{"formula": "wurtzite LiI", "xc": "PBEsol", "remark": "without LO-TO splitting", "highest phonon wavenumber at q = 0 (without LO–TO splitting) [cm^-1]": 304, "lab value": "LiI (Fm-3m): highest zone-centre phonon 144 cm⁻¹ (film, far-infrared transmission)"}
{"formula": "tetragonal CaPbS₂", "sg": "#123", "case": "cell parameters taken from CaPbSe₂", "xc": "PBE", "remark": "without LO-TO splitting", "highest phonon wavenumber at q = 0 (without LO–TO splitting) [cm^-1]": 148}
{"formula": "Hf3TiO8", "sg": "I-42m", "xc": "PBE", "remark": "without LO-TO splitting", "highest phonon wavenumber at q = 0 (without LO–TO splitting) [cm^-1]": 727}
{"formula": "tetragonal YInN₂", "sg": "#129", "case": "+1.5% biaxial strain parallel to (001), zero out-of-plane strain", "xc": "PBE", "remark": "without LO-TO splitting", "highest phonon wavenumber at q = 0 (without LO–TO splitting) [cm^-1]": 576}
{"formula": "hexagonal-diamond Ge", "case": "biaxially strained by +2.4% in the (101̄0) plane", "xc": "Tersoff (force field)", "remark": "without LO-TO splitting", "highest phonon wavenumber at q = 0 (without LO–TO splitting) [cm^-1]": 323, "lab value": "unstrained Ge (4-layer polytype, P63/mmc): highest zone-centre phonon 299 cm⁻¹ (powder, Raman)"}
{"formula": "rhombohedral LiInCl₄", "sg": "#166", "case": "at p = 6 GPa", "xc": "PET-OMAD-S (machine-learned potential)", "remark": "without LO-TO splitting", "highest phonon wavenumber at q = 0 (without LO–TO splitting) [cm^-1]": 404}
{"formula": "trigonal ordered Ge₀.₇₅Si₀.₂₅", "sg": "#164", "case": "uniaxially strained by +0.8% along [0001]", "xc": "PET-OMAD-S (machine-learned potential)", "remark": "without LO-TO splitting", "highest phonon wavenumber at q = 0 (without LO–TO splitting) [cm^-1]": 386}
{"formula": "orthorhombic AlTaO₄", "sg": "#65", "case": "strained +3.6% in shear between [100] and [001]", "xc": "PET-OMAD-S (machine-learned potential)", "remark": "without LO-TO splitting", "highest phonon wavenumber at q = 0 (without LO–TO splitting) [cm^-1]": 832}
{"formula": "orthorhombic ordered Sc₀.₇₅Al₀.₂₅N", "sg": "#65", "xc": "r²SCAN+SOC", "remark": "without LO-TO splitting", "highest phonon wavenumber at q = 0 (without LO–TO splitting) [cm^-1]": 710}
{"formula": "beta′-AgZn", "sg": "#221", "xc": "r2SCAN", "remark": "without LO-TO splitting", "highest phonon wavenumber at q = 0 (without LO–TO splitting) [cm^-1]": 157}
{"formula": "BaSrZr2O6", "sg": "Fm-3m", "xc": "rigid-ion Morse (force field)", "remark": "without LO-TO splitting", "highest phonon wavenumber at q = 0 (without LO–TO splitting) [cm^-1]": 954}
{"formula": "tetragonal V₂Se₅", "sg": "#139", "xc": "PBEsol", "remark": "without LO-TO splitting", "highest phonon wavenumber at q = 0 (without LO–TO splitting) [cm^-1]": 332}
{"formula": "cubic ZrSiO₄", "sg": "#216", "case": "at p = 5 GPa", "xc": "PET-OMat-S (machine-learned potential)", "remark": "without LO-TO splitting", "highest phonon wavenumber at q = 0 (without LO–TO splitting) [cm^-1]": 1111, "lab value": "ZrSiO4 (zircon, tetragonal, I41/amd) at ambient pressure: highest zone-centre phonon 1008 cm⁻¹ (Raman spectroscopy)"}
{"formula": "hexagonal Pd₂Na", "sg": "#194", "xc": "PET-MAD-S 1.6 (machine-learned potential)", "remark": "without LO-TO splitting", "highest phonon wavenumber at q = 0 (without LO–TO splitting) [cm^-1]": 283}
{"formula": "TaTi2C2N", "sg": "P-3m1", "xc": "PET-OMAD-S (machine-learned potential)", "remark": "without LO-TO splitting", "highest phonon wavenumber at q = 0 (without LO–TO splitting) [cm^-1]": 698}
{"formula": "monoclinic ordered NbAs₀.₁₂₅P₀.₈₇₅", "sg": "#5", "xc": "MACE-MPA-0 (machine-learned potential)", "remark": "without LO-TO splitting", "highest phonon wavenumber at q = 0 (without LO–TO splitting) [cm^-1]": 287}